Calculated properties

## dicalcium nitride (Ca$_{2}$N) [R$\bar{3}$m]
rev-vdW-DF2 results
ΔE$_{f}$: -0.90 eV per atom

## Rb4Ge(P2Se6)2 [Pca21]
PBE0 results
calculated smallest direct band-gap energy E$_{g}$,dir: 3.20 eV

## berndtite (tin disulfide) [P$\bar{3}$m1]
r2SCAN0 results
ε$_{∞}$: 5.47
experimental value: electronic permittivity 7.6 (in the basal plane)

## rubidium chlorate (RbClO$_{3}$) [R3m]
r2SCAN+D3 results
remark: without LO-TO splitting
ω$_{max}$(Γ): 946 1/cm

## Ba2YCu3O7 [Pmmm]
SCAN results
remark: in its own antiferromagnetic order
net spin moment: 0.00 μ_B/atom

## lithium gallium selenide (LiGaSe$_{2}$) [Pna2$_{1}$], r2SCAN-optimized structure
G0W0@HSE06 results
calculated smallest direct band-gap energy E$_{g}$,dir: 3.96 eV
experimental value: band gap 3.34 eV (single crystal, 298 K)

## zinc-blende indium phosphide [F$\bar{4}$3m]
PET-OMATPES (a learned potential that was trained on r2SCAN), at its own relaxed structure and not DFT's results
ΔE$_{f}$: -0.37 eV per atom
experimental value: formation enthalpy -0.46 eV/atom (298 K)

## cotunnite-type PbBr2 [Pnma]
HSE06+D3 results
cell parameter a: 7.915 Å
lattice parameter b: 4.699 Å
lattice parameter c: 9.502 Å
experimental value: a = 8.068, b = 4.767, c = 9.466 Å (diffraction, on the paper's own axes)

## cubic barium fluoride [Fm$\bar{3}$m]
r2SCAN+D4 results
TO phonon frequency at Γ: 188 1/cm
experimental value: zone-centre TO phonon 184 cm⁻¹ (fluorite, F1u mode, infrared)

## spinel CdTm$_{2}$S$_{4}$
optB86b-vdW results
V/N: 24.4 Å³/atom

## chalcopyrite ZnGeAs2 [I-42d]
optB86b-vdW results
C$_{33}$: 97.1 GPa
C$_{44}$: 49.9 GPa
C$_{66}$: 49.0 GPa

## cubic europium titanate
rVV10 results
V/N: 12.2 Å³/atom
experimental value: volume 11.91 Å³/atom (diffraction)

## rock-salt rubidium chloride [Fm$\bar{3}$m]
PBEsol results
remark: without LO-TO splitting
ω$_{max}$(Γ): 113 1/cm
experimental value: RbCl (Fm-3m): highest zone-centre phonon 118 cm⁻¹ (film, far-infrared transmission)

## strontium nitrate (Sr(NO$_{3}$)$_{2}$) [Pa$\bar{3}$]
rev-vdW-DF2 results
V/N: 13.0 Å³/atom
experimental value: volume 13.29 Å³/atom (173 K, diffraction)

## Ca$_{5}$B$_{3}$O$_{9}$F [Cm], r2SCAN-optimized structure
G0W0@r2SCAN results
calculated VBM–CBM gap: 7.34 eV

## Ag7PbP3S12 [P21/c], on the r2SCAN structure
LC-ωPBE results
calculated VBM–CBM gap: 7.44 eV
experimental value: Ag7PbP3S12 (monoclinic): band gap 2.09 eV

## B1 barium telluride
r2SCANh results
calculated smallest direct band-gap energy E$_{g}$,dir: 2.86 eV

## rock-salt yttrium antimonide [Fm$\bar{3}$m]
rVV10 results
V/N: 30.5 Å³/atom
experimental value: volume 29.28 Å³/atom (diffraction)

## Ba3Tb2P4S16 [Pbcn]
RPBE results
cell parameter a: 19.976 Å
lattice parameter b: 10.671 Å
lattice parameter c: 13.086 Å
experimental value: a = 19.113, b = 10.261, c = 12.616 Å (293 K, diffraction, on the paper's own axes)

## skutterudite rhodium triantimonide
revPBE results
V/N: 26.1 Å³/atom
experimental value: volume 24.59 Å³/atom (diffraction)

## BaZnOS [Cmcm]
HSE06 results
ΔE$_{f}$: -1.93 eV per atom

## pyrite FeS2 [Pa-3], on the r2SCAN structure
r2SCAN with independent particles and r2SCAN's gap results
remark: at long wavelengths
n: 3.90
birefringence magnitude: 0.000
experimental value: refractive index 2.5 (pyrite type, at 496 nm)

## rock-salt silver bromide
PBE results
ε(0): 17.2
experimental value: static permittivity 12.5 (298 K)

## hexagonal Mn5Si3 [P63/mcm]
OFR2 results
ΔE$_{f}$: -0.34 eV per atom
experimental value: formation enthalpy -48 kcal/mol (D88, 298 K)